DFT results

crystal & symmetry & system & expt. & method & remark & result \\
\hline
Co1 Ni1 Zr1 & Cmcm & - & - & DFT-PBEsol & without LO-TO splitting & top optical phonon 288 cm⁻¹ \\
MgWS4 & P2/c & - & - & DFT-HSE06 & - & calculated smallest direct gap 0.446 eV \\
LaCoSb2 & P4/nmm & - & - & DFT-PBEsol & - & energy of formation -0.70 eV per atom \\
Co8 Ni1 & I4/mmm & - & - & DFT-HSE06 & - & calculated band gap 0.00 eV \\
Al1 Ti3 & P6$_3$/mmc & +2.4% (10$\bar{1}$0) biaxial strain & - & DFT-PBEsol & - & energy relative to the unstrained cell 12.58 meV/atom; mean in-plane stress, positive in tension 5.160 GPa \\
C1 Sn1 & P6$_3$mc & - & - & HSE06@PBE & - & calculated smallest direct gap 1.659 eV \\
Ba1 Bi1 Na1 O6 Ti1 & F$\bar{4}$3m & -1% (001) biaxial strain & - & DFT-HSE06 & doubtful & mean electron mass 0.35 electron masses \\
Ge2BiNbO6 & R3 & - & - & DFT-HSE06 & - & calculated smallest direct gap 3.086 eV; hole mass (harmonic mean over directions) 0.703 m_e \\
Sb3 Te1 Y4 & Pmm2 & - & - & r2SCAN+rVV10 & - & calculated band gap 0.00 eV \\
Mo1 O6 Ta1 Ti1 & P$\bar{3}$1c & -3% strain applied along the [11$\bar{2}$0] axis & - & DFT-PBEsol & - & volume 10.9 Å³ per atom \\
Mo3 Re1 Sn4 W4 & Amm2 & +0.75% (100) biaxial strain & - & PET-MAD-S 1.6 (machine-learned potential) & - & volume 18.9 Å³ per atom \\
Ir2 Mg1 O6 & Cmmm & - & - & MACE-MPA-0 (machine-learned potential) & without LO-TO splitting & top optical phonon 699 cm⁻¹ \\
ε1-Cu$_3$Ge & - & -1% strain applied along the [100] axis & - & PET-MAD-S 1.6 (machine-learned potential) & - & volume 12.3 Å³ per atom \\
Ga1 In3 N3 Sb1 & P3m1 & lattice fixed to that of In$_3$AlN$_3$Sb & - & HSEsol & - & calculated band gap 0.00 eV \\
K3AsP2 & C2/c & +1.6% uniaxial strain along [100] & - & DFT-r2SCAN & doubtful & hole mass (harmonic mean over directions) 2.562 m_e \\
Cd1 O2 Sr2 Te2 Zn1 & P3m1 & - & - & HSEsol & without LO-TO splitting & top optical phonon 582 cm⁻¹ \\
Ni1 Rb1 Se2 & C2/c & - & - & DFT-PBEsol & - & volume 25.6 Å³ per atom \\
Hf1 O4 Ti1 & Pm & - & - & DFT-HSE06 & - & transverse speed of sound in a polycrystal 3.425 km/s; elastic Debye temperature 526.3 K \\
RbMgCrBr6 & P312 & - & - & DFT-PBEsol & doubtful & hole mass (harmonic mean over directions) 6.325 m_e \\
Fe3 Mn1 Ni1 Pd1 & Pm & - & - & DFT (LDA) & - & net moment 1.40 μB per atom \\
n-decane (C$_{10}$H$_{22}$) & - & pressure: 1 GPa & - & HSE06+D3 & - & calculated smallest direct gap 8.307 eV \\
Cr1 Rh4 & I4/m & - & - & DFT (LDA) & doubtful: it includes the strain energy of another functional's geometry & energy of formation -0.01 eV per atom \\
CsAcS2 & P63/mmc & - & - & HSEsol & - & volume 33.8 Å³ per atom \\
SbGaO2Se & P4mm & -1.5% biaxial strain in the (001) plane & - & DFT-PBEsol & - & calculated band gap 0.80 eV \\
CO2 & Pnma & at 1 GPa & CO2 (Pa-3) at ambient pressure: volume = 14.82 Å³/atom (150 K, diffraction) & HSE06+D3 & - & volume 13.8 Å³ per atom \\
C20H8S2 & P21/c & at 1.5 GPa & - & r2SCAN+D3(BJ) & doubtful & hole mass (harmonic mean over directions) 3.460 m_e \\
Al1 La2 Li3 Sn4 & P$\bar{4}$m2 & - & - & DFT-HSE06 & doubtful: it includes the strain energy of another functional's geometry & energy of formation -0.67 eV per atom \\
CuPN2 & I-42d & -2.4% uniaxial strain along [001], other dimensions held & - & DFT-r2SCAN & - & calculated smallest direct gap 2.387 eV \\
SrCdSSe & R3m & - & - & DFT-r2SCAN & - & energy of formation -1.51 eV per atom \\
γ-TiAl & P4/mmm & +0.75% uniaxial strain along [110] & - & DFT-r2SCAN & - & density of states within about 0.2 eV of the Fermi level 0.808 states/eV per atom; mean Fermi velocity 4.038 10⁵ m/s; energy relative to the unstrained cell 0.332 meV/atom; uniaxial stress, positive in tension 1.093 GPa \\
TiIr2 & I41/amd & - & - & DFT-PBEsol & - & density 16.72 g/cm³; mean distance to the nearest neighbour 2.669 Å; lattice constant a 3.809 Å; lattice constant c 23.67 Å; mean distance from the Ir site to its 12 nearest neighbours 2.718 Å \\
N3 V1 Zr2 & Immm & +1% axial strain along [100] at fixed cross-section & - & DFT-PBEsol & - & mean distance to the nearest neighbour 2.188 Å; shortest distance from Zr to its first shell of neighbours 2.201 Å; longest distance from Zr to its first shell of neighbours 2.278 Å \\